{"compound": "MoCo3", "space_group": "Pmmn", "method": "SevenNet-0 (machine-learned potential)", "energy of formation [eV/atom]": -0.1, "expt.": "MoCo3 (P63/mmc): formation enthalpy -21.2 kJ/mol, or -0.05493 eV/atom (298 K, solid-electrolyte emf data)"}
{"compound": "tetragonal SrAuCuSi2", "space_group": "No. 119", "method": "r2SCAN", "energy of formation [eV/atom]": -0.5}
{"compound": "monoclinic Sc6Te2Se", "space_group": "No. 12", "method": "r2SCAN", "energy of formation [eV/atom]": -1.0}
{"compound": "tetragonal InAs", "space_group": "No. 136", "method": "mBEEF", "remark": "doubtful: it includes the strain energy of another functional's geometry", "energy of formation [eV/atom]": -0.3, "expt.": "InAs (F-43m): formation enthalpy -58.6 kJ/mol (298 K)"}
{"compound": "orthorhombic SrCo5P2", "space_group": "No. 71", "method": "optB86b-vdW", "remark": "doubtful: it includes the strain energy of another functional's geometry", "energy of formation [eV/atom]": -0.4}
{"compound": "monoclinic NbFe2Te3", "space_group": "No. 11", "method": "rVV10", "energy of formation [eV/atom]": -0.2}
{"compound": "triclinic KRbAl2As2O", "space_group": "No. 2", "method": "mBEEF", "remark": "doubtful: it includes the strain energy of another functional's geometry", "energy of formation [eV/atom]": -1.3}
{"compound": "rhombohedral TiGaO3", "space_group": "No. 161", "method": "rVV10", "remark": "doubtful: it includes the strain energy of another functional's geometry", "energy of formation [eV/atom]": -2.4}
{"compound": "monoclinic RuRhCo3", "space_group": "No. 8", "method": "r2SCAN", "energy of formation [eV/atom]": 0.1}
{"compound": "orthorhombic ordered Mg0.5Zn0.5Te", "space_group": "No. 62", "method": "r2SCAN", "energy of formation [eV/atom]": -0.7}
{"compound": "orthorhombic MnFeCo4Pd2Ni8", "space_group": "No. 69", "method": "r2SCAN", "remark": "doubtful: it includes the strain energy of another functional's geometry", "energy of formation [eV/atom]": 0.0}
{"compound": "orthorhombic Ti2F3Br3", "space_group": "No. 38", "method": "r²SCAN+D3(BJ)", "energy of formation [eV/atom]": -2.5}
{"compound": "CaMg3Nb2N6", "space_group": "P1", "method": "MS1", "energy of formation [eV/atom]": -1.1}
{"compound": "orthorhombic ScPdP", "space_group": "No. 62", "method": "LDA", "remark": "doubtful: it includes the strain energy of another functional's geometry", "energy of formation [eV/atom]": -1.4}
{"compound": "monoclinic AgCd2GaSe4", "space_group": "No. 8", "method": "PBEsol+D3(BJ)", "remark": "doubtful: it includes the strain energy of another functional's geometry", "energy of formation [eV/atom]": -0.3}
{"compound": "Li4Bi4Se3S", "space_group": "Cm", "method": "SOGGA", "energy of formation [eV/atom]": -0.6}